DFT results

* Cs24 O24 Pr7 Y1 (Cm, No. 8): r2SCAN0 cell volume per atom 28 Å³/atom
* Bi12 O20 Sn1 (I23, No. 197): hybrid DFT (HSE06) min[E_CB2(k) − E_CB1(k)] for k near the CBM (HSE06, up to 5 eV) 0.00 eV
* Sc4 Se3 Si1 (I4/mmm, No. 139): DFT (r2SCAN) modulus of rigidity (G) 56 GPa, Young's modulus E 138 GPa
* Ga3 Sb3 Zr10 (P-62m, No. 189): DFT (r2SCAN) cell volume per atom 21 Å³/atom
* Li3RuO4 (P2/c): DFT (r2SCAN) crystal density 4.35 g/cc, energy relative to competing phases -23 meV per atom, energy of cohesion 4.61 eV per atom
* ordered Mg0.75Cd0.25Te (P-43m, No. 215), (100) face: r2SCAN+rVV10 surface formation energy 0.6 J/m²
* La3AuSi3 (C2/m): DFT (r2SCAN) (remark: the magnetic order is undecided) net magnetization 0.0 μB per atom
* zircon-type ScAsO4 (I41/amd), C on As's site: r2SCAN+rVV10, against HSE06's band edges donor transition level below the conduction band minimum 4.15 eV
* Cu2 Nb8 O21 (C2/m, No. 12): hybrid DFT (HSE06) cell volume per atom 11 Å³/atom; vs expt.: volume 10.94 Å³/atom (223 K, diffraction)
* S4 Y2 Zn1 (Pnma, No. 62): r2SCAN+U, at the ground state's structure Ce(III) 5d level depth below EC (est.) 0.30 eV
* Ca1 Ge8 O48 Te8 Zn7 (P312, No. 149): r2SCANh net magnetization 0.0 μB per atom
* Al1 Co1 Fe4 (P4/mmm, No. 123): DFT (r2SCAN) net magnetization 2.0 μB per atom
* Ba6 In5 N1 (R-3c, No. 167): r2SCAN+rVV10 compression modulus 30 GPa
* Heusler Au2ZrIn: DFT (r2SCAN) (remark: with spin-orbit coupling) energy relative to competing phases 39 meV per atom
* PdAu2Te6 (P-31m), (10-11) surface: r2SCAN+rVV10 WF 5.0 eV
* Cu2 O5 S2 Sc2 Sr3 (I4/mmm, No. 139), face: (0 0 1), atoms: as cut: a search for surface states (r2SCAN) theoretical portion of the bandgap spanned by surface states 1.62 eV, theoretical in-gap extent of occupied surface states above the bulk VBM 0.00 eV, theoretical extent of unoccupied surface states into the band gap 1.62 eV
* InNbO4 (C2/m), (110) surface: DFT (r2SCAN) surface formation energy 0.8 J/m²
* Gd8 Nb7 O32 V1 (C2, No. 5): DFT (r2SCAN) (remark: the magnetic order is undecided) largest local moment 6.88 μ_B, magnetisation μ0M 0.00 T, energy change from FM to the most stable non-FM ordering -1 meV per magnetic atom
* Ni1 Rh1 Sb6 (C2/m, No. 12): DFT (r2SCAN) equilibrium crystal shape (ECS) elongation 1.01, equilibrium morphology flatness 1.004, surface area fraction of the dominant form on the equilibrium crystal shape 18 %, ⟨γ⟩_Wulff 0.70 J/m², formation energy E_f of 5 nm NPs -0.131 eV per atom, Wulff crystal sphericity 0.93
* Ge7 Mo1 Te16 (I-4, No. 82): r2SCAN+rVV10 theoretical bandgap 0.1 eV
* C7 Ru1 Si4 V20 (Cmm2, No. 35), (112) face: DFT (r2SCAN) surface formation energy 2.6 J/m²
* defect chalcopyrite HgGa2Se4 (I-4), (101) surface: r2SCAN+rVV10 surface formation energy 0.5 J/m²
* Ba2 Mg1 O8 P2 (P2_1/c, No. 14), Ag at an interstitial site (Ag_i): DFT (r2SCAN) binding energy (BE) of one additional Ag atom -3.30 eV, V(host + one Ag atom) − V(host) 16.3 Å^3, change in total magnetization of the cell upon insertion of one Ag atom 1 μ_B
* Al4 V5 (I4/mmm, No. 139), (110) face: DFT (r2SCAN) DFT-r2SCAN adsorption energy of atomic hydrogen -0.93 eV, DFT-r2SCAN adsorption energy of atomic chlorine -2.08 eV, r2SCAN adsorption energy of H relative to that of Cl 1.15 eV
* As6 Ni1 Rh1 (Pmmn, No. 59): DFT (r2SCAN) compression modulus 115 GPa
* Mg1 N3 Zr2 (Pnma, No. 62), C at an interstitial site (C_i): DFT (r2SCAN) binding energy (BE) of one additional C atom -3.78 eV, V(host + one C atom) − V(host) 11.4 Å^3, change in total magnetization of the cell upon insertion of one C atom 0.00 μ_B
* Cr1 Mo7 (R-3m, No. 166), (21-31) face: DFT (r2SCAN) WF 4.1 eV
* Tb2Ni2Sn (Immm), (011) surface, no spin: DFT (r2SCAN) surface formation energy 1.3 J/m²
* Ba6 Bi3 O2 (I4/mmm, No. 139): r2SCAN+rVV10 ΔEf -1.8 eV per atom
* Ba2DyCu2CoO7 (Pmmm): DFT (r2SCAN) (remark: 4f levels left out) theoretical bandgap 0.0 eV
* Ba24 O36 V1 Zr5 (P-1, No. 2): DFT (r2SCAN) crystal density 6.05 g/cc, energy relative to competing phases 58 meV per atom, energy of cohesion 5.85 eV per atom
* Ga1 S6 Y3 (Cmc2_1, No. 36), (110) face, differently terminated: DFT (r2SCAN) surface formation energy 0.6 J/m²